| Crystal | Symmetry | System | Theory | Theoretical band gap [eV] | observed |
|---|---|---|---|---|---|
| 2H-tungsten ditelluride | - | - | r2SCAN+rVV10 | 1.0 | WTe2 (1T'): band gap = 0.06 eV (monolayer, film, epitaxial, approximate, spin-orbit gap, STS and ARPES) |
| cubic CaPbF6 (calcium hexafluoroplumbate) | #225 | - | hybrid DFT (HSE06) | 6.0 | - |
| orthorhombic Li2B2O3F2 | #37 | - | DD-r2SCANH | 11.9 | - |
| monoclinic Ag3SbO4 | #13 | - | hybrid DFT (HSE06) | 1.1 | - |
| rhombohedral Tc3Ge3As4 | #166 | - | r2SCAN+rVV10 | 0.0 | - |
| cubic WFeBa2O6 | #225 | - | hybrid DFT (HSE06) | 2.0 | - |
| orthorhombic InNiNa2F7 | #74 | - | DFT (r2SCAN) | 2.9 | - |
| triclinic Na5B3O10C2 | #2 | - | DFT (r2SCAN) | 4.1 | - |
| tetragonal La2SbO2 | #139 | - | hybrid DFT (HSE06) | 0.0 | La2SbO2 (anti-ThCr2Si2 type tetragonal, I4/mmm): band gap = 0.17 eV (film, optical absorption) |
| rhombohedral Pd3Te4 | #166 | - | vdW-DF-cx | 0.0 | Pd1.5Te2 (alloy): band gap = 0 eV (a metal, no gap) |
| rhombohedral InTl2NaF6 | #146 | - | PBE0 | 5.8 | - |
| rhombohedral Fe15Ta2Th2 | #166 | - | DFT (r2SCAN) | 0.0 | - |
| trigonal Zr2MgBr6 | #164 | - | rev-vdW-DF2 | 0.9 | - |
| orthorhombic AgInTe2 (silver indium telluride) | #65 | - | hybrid DFT (HSE06) | 0.7 | AgInTe2 (chalcopyrite, I-42d): band gap = 0.95 eV |
| tetragonal CrCaAs | #129 | - | DFT (r2SCAN) | 0.0 | - |
| SrCaSc2O5 | Cmcm | - | DFT (PBE) | 3.2 | - |
| tetragonal MgCAs2 | #122 | - | hybrid DFT (HSE06) | 0.4 | - |
| tetragonal PbTiZr2 | #131 | - | DFT (PBE) | 0.0 | - |
| CrVO4-type thallium(III) phosphate | - | - | hybrid DFT (HSE06) | 2.6 | - |
| chalcopyrite CuBS2 | - | - | r2SCANh | 2.6 | optical gap = 3.61 eV (at an unstated temperature, by diffuse reflectance, on a powder) |
| La3HfSb5 | P63/mcm | - | DFT (PBEsol) | 0.0 | - |
| 1T'-tantalum ditelluride | - | without spin polarization | r2SCAN+rVV10 | 0.0 | TaTe2 (C2/m): band gap = 0 eV (metallic, no gap) |
| Sr2RuH6 | Fm-3m | - | hybrid DFT (HSE06) | 3.6 | - |
| rhombohedral Al3ScC3 | #160 | - | r2SCAN+rVV10 | 0.8 | - |